B1 calcium sulphide by PBE0 => calculated minimum direct band gap 5.232 eV [expt.: smallest direct gap = 5.34 eV (NaCl structure, 2 K, at X)]
TiMo$_{2}$ (No. 164) by MACE-MPA-0 (machine-learned potential) (remark: without LO-TO splitting) => highest optical phonon frequency at Γ 235 cm-1
HfTi$_{3}$Al$_{2}$C$_{2}$ (No. 156) by PET-OMat-S (machine-learned potential) => G$_{H}$ 102.4 GPa, polycrystalline Young's modulus (Hill) 244.7 GPa, c$_{11}$ 276.2 GPa, c$_{12}$ 66.67 GPa, c$_{13}$ 59.25 GPa, c$_{33}$ 277.3 GPa
CuRhO$_{2}$ (No. 166) by PET-OMAD-S (machine-learned potential) => atomic volume 10.0 A^3/atom [expt.: volume = 11.71 Å³/atom (diffraction)]
3C-carborundum, biaxially strained by +2% in the (110) plane by GFN1-xTB (tight binding) => orientationally averaged effective hole mass (harmonic average) 0.745 m0, strain energy E$_{s}$ 12.67 meV/atom, ⟨σ$_{∥}$⟩ (tension positive) 8.757 GPa [expt.: unstrained SiC (3C, F-43m): hole mass = 0.45 m_e]
B2 AgCd, +1.2% uniaxial strain parallel to [111] by DFT-r2SCAN => ρ$_{0λ}$ within the basal plane 9.172 10⁻¹⁶ Ω m², out-of-plane (c-axis) ρλ product 8.778 10⁻¹⁶ Ω m², strain energy E$_{s}$ 0.939 meV/atom, uniaxial stress (+ tensile, − compressive) 1.013 GPa
IrHg$_{2}$ (No. 123) by DFT-PBEsol => compression modulus 130 GPa
Cu2InGaO4 (R-3m) by PET-OMat-S+D3(BJ) (machine-learned potential) => G$_{H}$ 37.08 GPa, polycrystalline Young's modulus (Hill) 102.0 GPa, c$_{11}$ 177.8 GPa, c$_{12}$ 82.13 GPa, c$_{13}$ 102.7 GPa, c$_{33}$ 384.2 GPa
CsCl-type TiRu by DFT-PBE => atomic volume 14.7 A^3/atom [expt.: volume = 14.42 Å³/atom (diffraction)]
KLaTe$_{2}$ (No. 166) by DFT-PBEsol => theoretical density 4.773 g cm⁻³, ⟨d$_{NN}$⟩ 3.284 Å, a 4.646 Å, c lattice constant 24.19 Å, ⟨d$_{NN}$⟩ (Te site, 6-fold coordination) 3.362 Å [expt.: a = 4.666 Å (single crystal, single-crystal X-ray diffraction)]
zinc silicon nitride (No. 156) by DFT (LDA) => c$_{13}$ 98.06 GPa, c$_{33}$ 435.6 GPa, c$_{44}$ 78.74 GPa, ν$_{H}$ 0.279, aggregate compressional wave velocity V$_{P}$ 8.163 km/s, transverse wave speed c$_{T}$ in a polycrystalline solid 4.521 km/s
ε-hafnium(II) hydride (No. 139) by DFT-PBEsol => atomic volume 8.4 A^3/atom [expt.: volume = 8.77 Å³/atom (diffraction)]